Formula, Space group, Case, Method, Result, observed
CaHf3C2N2, "R-3m, rhombohedral", -, r2SCAN meta-GGA, incompressibility 209 GPa, -
Pt5Hf4GeS20, "C2/m, monoclinic", -, r2SCAN+rVV10, enthalpy of formation -1.0 eV/atom, -
Li3YP2, "P-3m1, trigonal", -, r2SCAN+rVV10, magnetic moment per atom 0.0 Bohr magnetons per atom, -
CrO2, "Cmcm, orthorhombic", -, r2SCAN+U, atomic volume 11 Å^3/atom, CrO2 (P42/mnm): volume 9.50 Å³/atom (diffraction)
CaPtSi, "P213, cubic", (221) slab, r2SCAN meta-GGA, surface energy per unit area 1.3 J/m², -
rhombohedral PbZrO3, "R3c, rhombohedral", -, r2SCAN meta-GGA, high-frequency dielectric constant ε∞ 5.50; lowest zone-centre optical mode frequency 52 1/cm; highest zone-centre phonon wavenumber with the longitudinal-optical (LO) correction 786 1/cm, PbZrO3 (Pbam): electronic permittivity 4.8
Au2Zn3, "Fdd2, orthorhombic", (051) slab, r2SCAN+rVV10, surface energy per unit area 1.1 J/m², -
Ba2Ge4Te3Se7, R32, -, G0W0 with spin-orbit coupling, calculated electronic band gap 1.5 eV, -